Calculated properties

crystal & symmetry & case & theory & remark & result & experiment \\
\hline
cubic nickel disilicide (NiSi$_2$) & #225 & (221)-oriented surface, outer planes as cut: Si2/Ni/Si2/Ni at depths of 0.0/0.5/0.9/1.4 Å & RPBE//rev-vdW-DF2 & not checked against measurements & work function 4.78 eV & NiSi2 (Fm-3m): work function 5.03 eV \\
Au-substituted W(110) with 25% Au in the first atomic layer & - & - & DFT-PBEsol & the added element's arrangement is assumed & work function 5.01 eV & - \\
cubic iridium (Ir) & #225 & (310)-oriented surface, slab thickness 15.8 Å, relaxed 1×1 surface cell, interlayer spacing at the cut 0.61 Å & DFT (r2SCAN) & - & work function 5.19 eV & Ir (fcc, Fm-3m): work function 5.3 eV (polycrystal) \\
hexagonal cobalt metal (Co) & #194 & (0001) cleavage through a layer of substitutional Sn on Co sites, 4.78 Sn atoms/nm² (1 per 4 primitive surface cells), charge-neutral supercell, cleaved between atomic layers 1.98 Å apart, Sn on the relaxed cleavage surface & DFT-PBEsol & - & work function (of the face with Sn) 4.41 eV & - \\
cubic copper (Cu) & #225 & (465)-oriented surface, vicinal to (111), no surface reconstruction & DFT-PBEsol & not checked against measurements & work function 4.74 eV & Cu (fcc, Fm-3m): work function 4.65 eV (polycrystal, photoelectric) \\
NiSi & Pnma & (001) surface, MnP-type structure, axes b < a < c, 16.7 Å slab, cut between atomic planes 0.93 Å apart, with Si outermost on both sides, reconstructed in a cell of 5.11 × 6.69 Å & DFT (r2SCAN) & - & work function 4.50 eV & NiSi (Pnma): work function 4.82 eV \\
cubic molybdenum (Mo) & #229 & (750)-oriented surface, vicinal to (110), no surface reconstruction & RPBE on rescaled PBEsol geometries & not checked against measurements & work function 4.16 eV & Mo (Im-3m): work function 4.3 eV (clean surface) \\
C(0.25 ML)/Rh(111) & - & - & r²SCAN+rVV10 & the slab's magnetism may be an artefact; the added element's arrangement is assumed & work function 5.70 eV & - \\
tetragonal tantalum trialuminide (Al$_3$Ta) & #139 & (103)-oriented surface, outer planes as cut: Al/Ta/Al/Al at depths of 0.0/0.6/1.1/1.7 Å, axes: 3.8 × 3.8 × 8.6 Å & rev-vdW-DF2 & not checked against measurements & work function 4.54 eV & Al3Ta (phase not stated): work function 3 eV (1500 K, approximate) \\
monoclinic AlCu (201) surface & #12 & outer planes as cut: Al/Al/AlCu/Cu3 at depths of 0.0/0.7/0.8/1.5 Å, axes: 12.1 × 4.1 × 6.9 Å & optB88-vdW//rev-vdW-DF2 & not checked against measurements & work function 4.62 eV & - \\
cubic nickel monoaluminide (NiAl) & #221 & (111)-oriented surface, outer planes as cut: Al/Ni/Al/Ni at depths of 0.0/0.8/1.7/2.5 Å & optB88-vdW//rev-vdW-DF2 & not checked against measurements & work function 4.52 eV & NiAl (CsCl structure (B2), Pm-3m): work function 4.81 eV ((110) face, photoemission low-energy cutoff) \\
Cu-substituted Ru(0001) with 25% Cu in the first atomic layer & - & - & r²SCAN+rVV10 & the slab's magnetism may be an artefact; the added element's arrangement is assumed & work function 5.00 eV & - \\
cubic titanium(III) nitride (TiN) & #225 & (113)-oriented surface, unreconstructed, vicinal to N-terminated (111), second most stable step-edge termination (PBEsol, mid-range chemical potentials), lowest-coordinated atom 3-fold Ti, deficit of 1.3 N atoms per period relative to bulk plus terraces & DFT-PBEsol & not checked against measurements & work function 3.37 eV & TiN (Fm-3m): work function 4.7 eV \\
tetragonal tungsten silicide (WSi$_2$) & #139 & (213)-oriented surface, axes: 3.2 × 3.2 × 7.9 Å & r²SCAN+rVV10//rev-vdW-DF2 & not checked against measurements & work function 4.38 eV & WSi2 (I4/mmm): work function 4.62 eV \\
Al(111) under 1.5% of biaxial tension & - & - & r²SCAN+rVV10 & - & work function 4.07 eV & - \\
NbAl3 & I4/mmm & (103) surface, outer planes as cut: Al/Al/Nb/Al at depths of 0.0/0.6/1.2/1.7 Å, axes: 3.8 × 3.8 × 8.6 Å & optB88-vdW//rev-vdW-DF2 & not checked against measurements & work function 4.52 eV & - \\
orthorhombic rhodium monosilicide (RhSi) & #62 & (101)-oriented surface, outer planes as cut: Rh2/Rh2/Si/Si at depths of 0.0/1.7/1.9/2.4 Å, axes: 5.6 × 3.1 × 6.4 Å & RPBE//rev-vdW-DF2 & not checked against measurements & work function 4.15 eV & - \\
MoSi2 & I4/mmm & (101) surface, outer planes as cut: Si/Si/Mo/Si at depths of 0.0/1.0/2.0/3.0 Å, axes: 3.2 × 3.2 × 7.9 Å & RPBE//rev-vdW-DF2 & not checked against measurements & work function 5.54 eV & MoSi2 (I4/mmm): work function 4.5 eV (approximate mid-value of reported values) \\
CoSi2 & - & (375) surface, fluorite structure, unreconstructed, terrace ending in a whole Si-Co-Si layer, vicinal to (111), third lowest-energy edge termination in PBEsol at midway chemical potentials, whose least coordinated atom is Co with 4 neighbours, with 1 fewer Si atom per period than the crystal and its terraces would have & DFT-PBEsol & not checked against measurements & work function 4.70 eV & - \\
VSi2 & P6222 & (11-21) surface, outer planes as cut: VSi2/VSi2/VSi/Si at depths of 0.0/0.4/0.7/0.8 Å & RPBE//rev-vdW-DF2 & not checked against measurements & work function 4.30 eV & VSi2 (P6422): work function 4.63 eV (photoemission in ultrahigh vacuum) \\
orthorhombic Rh$_2$Si (011) surface & #62 & outer planes as cut: Rh2/Si2/Si2/Rh2 at depths of 0.0/0.1/1.1/1.3 Å, axes: 5.5 × 3.9 × 7.4 Å & rev-vdW-DF2 & not checked against measurements & work function 4.63 eV & - \\
hexagonal Al$_5$W (10$\bar{1}$2) surface & #182 & outer planes as cut: AlW/Al2/AlW/Al2 at depths of 0.0/0.5/1.0/1.5 Å & RPBE//rev-vdW-DF2 & not checked against measurements & work function 4.15 eV & - \\